Compound	Symmetry	Case	Functional	Remark	Calculated band gap [eV]	observed
MoIr	P-6m2	-	PBEsol	-	0.0	MoIr (Pmma): band gap = 0 eV (a metal, no gap)
YInSc<sub>2</sub>Al<sub>2</sub>N<sub>6</sub>	Cm	-	MGGAC	-	1.8	-
ZnCd<sub>2</sub>Ge<sub>3</sub>As<sub>6</sub>	C2	-	HSE06	-	0.0	-
MgLaPt<sub>2</sub>P<sub>2</sub>	P-3m1	lattice parameters set to MgLaNi<sub>2</sub>P<sub>2</sub> values	r2SCAN	-	0.0	-
AgMg2GaTe4	I-42m	-	evGW0@PBEsol	-	2.3	-
BaLaNO	R3m	+1.5% biaxial strain in the (10-10) plane	r2SCAN	-	1.3	-
BaSnN	P4<sub>2</sub>/mmc	-	optB86b-vdW	-	0.0	-
Ca2AlC4	I4/mmm	-	PBEsol	-	0.0	-
MgHgS<sub>2</sub>	Pmn2<sub>1</sub>	lattice parameters set to MgHgSe<sub>2</sub> values	HSE06	-	2.4	-
Zn<sub>6</sub>TiO<sub>8</sub>	Fm-3m	-	optPBE-vdW	-	1.3	-
Rb<sub>2</sub>AgInI<sub>4</sub>	P2/m	-	HSE06	-	3.0	-
LiNbO2	P63/mmc	+2% biaxial strain in the (10-10) plane, other dimensions held	r2SCAN	-	1.7	-
AlB2-type vanadium diboride	P6/mmm	under uniaxial strain of +3% in the [0001] direction, other dimensions fixed	LDA	-	0.0	unstrained VB2 (P6/mmm): band gap = 0 eV (a metal, no gap)
Na<sub>5</sub>H<sub>4</sub>F	C2/m	-	HSE06	-	5.0	-
HZO (HfZrO<sub>4</sub>)	Cmmm	3 GPa	HSE06	-	5.2	-
PbBiO<sub>2</sub>F	P2<sub>1</sub>/m	uniaxial strain ∥ [001]: +0.75%	DD-r²SCANH	-	4.0	-
K<sub>2</sub>AgIrH<sub>6</sub>	P-3m1	-	PBEsol	-	2.6	-
cinnabar-type cadmium telluride	P3<sub>1</sub>21	uniaxial strain ∥ [1-100]: -0.5%	TASK	-	1.1	unstrained CdTe (zincblende, F-43m): band gap = 1.56 eV (300 K)
Sb<sub>4</sub>Se<sub>4</sub>BrCl<sub>3</sub>	P3m1	under uniaxial strain of -3.6% in the [1-100] direction, other dimensions fixed	GW (G0W0@r²SCAN)	-	1.5	-
GaAl<sub>4</sub>P<sub>5</sub>	I-4	-0.5% (110) biaxial strain	DD-PBE0	-	2.3	-
Cd5Se3Te2	Imm2	-	SOGGA11-X	-	2.6	CdSe0.6Te0.4 (hexagonal, P63mc): band gap = 1.55 eV (film, optical absorption)
hexagonal Sc<sub>3</sub>In	P6<sub>3</sub>/mmc	-	LDA	-	0.0	-
BaSeI	Immm	lattice parameters set to BaTeI values	GW (G0W0@HSE06)	-	4.1	-
In<sub>2</sub>SnS	I-42d	+0.75% (001) biaxial strain	mBJ	doubtful: the gap is so narrow that the bands may be crossed or inverted	0.1	-